{"formula": "Tl₂BiP₂S₇", "sg": "C2/c", "xc": "LAK", "V/N [Å^3/atom]": 27.9, "lab value": "volume 25.30 Å³/atom (175 K, diffraction)"}
{"formula": "β-K2SO4-type Tl₂SeO₄", "xc": "vdW-DF3-opt2", "V/N [Å^3/atom]": 18.6, "lab value": "volume 18.91 Å³/atom (diffraction)"}
{"formula": "Be", "sg": "P6₃/mmc", "xc": "BLYP", "V/N [Å^3/atom]": 7.9, "lab value": "volume 8.11 Å³/atom (diffraction)"}
{"formula": "hexagonal Pd₂Ge", "sg": "P6̄2m", "xc": "AM05", "V/N [Å^3/atom]": 14.6}
{"formula": "c-BN", "xc": "optB86b-vdW", "V/N [Å^3/atom]": 5.9, "lab value": "volume 5.91 Å³/atom (diffraction)"}
{"formula": "AlBr₃", "sg": "P2₁/c", "xc": "r2SCAN-L", "V/N [Å^3/atom]": 34.3, "lab value": "volume 34.16 Å³/atom (293 K, diffraction)"}
{"formula": "NiPS₃", "sg": "C2/m", "xc": "MS2", "V/N [Å^3/atom]": 19.8}
{"formula": "Na₂SiO₃", "sg": "Cmc2₁", "xc": "r²SCAN", "V/N [Å^3/atom]": 12.7, "lab value": "volume 12.58 Å³/atom (diffraction)"}
{"formula": "LuNi", "sg": "Pnma", "xc": "AM05", "V/N [Å^3/atom]": 18.0}
{"formula": "Ca₁₀Ge₁₆B₆O₅₁", "sg": "Pba2", "xc": "rVV10", "V/N [Å^3/atom]": 11.8}
{"formula": "AgBiP₂S₆", "sg": "P1̄", "xc": "PBE0", "remark": "it relaxed far from the starting structure", "V/N [Å^3/atom]": 24.1, "lab value": "volume 21.67 Å³/atom (293 K, diffraction)"}
{"formula": "PbB₄O₇", "sg": "Pmn2₁", "xc": "optB88-vdW", "V/N [Å^3/atom]": 8.7, "lab value": "volume 8.58 Å³/atom (293 K, diffraction)"}